Computed values

Ga4AlP2Bi3 [R3m, #160] by TASK => theoretical energy band gap 0.00 eV
Fe2Si (diiron silicide) [P-3m1, #164] by DFT (PBEsol) => lattice parameter along the a axis 3.883 Å, c 4.776 Å, density 7.443 g cm⁻³, mean nearest-neighbour (NN) spacing 2.358 Å, shortest Si–X distance (X in the first shell) 2.344 Å, maximum distance from Si to its first-shell neighbors 2.401 Å; vs experiment: a = 3.978, c = 5.069 Å (single crystal, single-crystal X-ray diffraction); Fe2Si (phase not stated): density 7 g/cm³
Ta3In [Pm-3n], at 6 GPa by DFT (PBEsol) (remark: doubtful) => lowest optical phonon frequency at Γ (imaginary shown as negative) 70.22 cm-1
ZrS3 [P21/m], +3% uniaxial strain along [010], other dimensions held by HISS+SOC => theoretical energy band gap 2.58 eV; vs experiment: unstrained ZrS3 (P21/m): band gap 1.91 eV
NbCu2Al [P4mm, #99] by hybrid DFT (HSE06) (remark: doubtful: it includes the strain energy of another functional's geometry) => E_form -0.17 eV/atom
ScRuRhGa [F-43m, #216] by HISS => average volume per atom 14.6 Å³/atom
In3Ga5Sb8 [R3m, #160] by PBE0-1/3+SOC => theoretical energy band gap 0.94 eV
TiAl3-type TaPd3, under biaxial strain of +1.5% in the (001) plane by DFT (PBEsol) => average volume per atom 15.1 Å³/atom; vs experiment: unstrained TaPd3 (I4/mmm): volume 15.01 Å³/atom (diffraction)
SnCSi6 [Cm, #8] by PET-OMAD-S (machine-learned potential) => average volume per atom 18.5 Å³/atom
PtN2O2 [R-3m, #166], under biaxial strain of +3% in the (0001) plane by BEEF-vdW => average volume per atom 15.7 Å³/atom
Hf2Si2SeS [P4mm, #99] by DFT (r2SCAN) => lowest optical phonon frequency at Γ (imaginary shown as negative) 96.45 cm-1
SiO2 (silicon dioxide) [C2221, #20], P = 2 GPa by BKS (force field) => average volume per atom 13.7 Å³/atom; vs experiment: SiO2 (C2221) at ambient pressure: volume 15.08 Å³/atom (diffraction)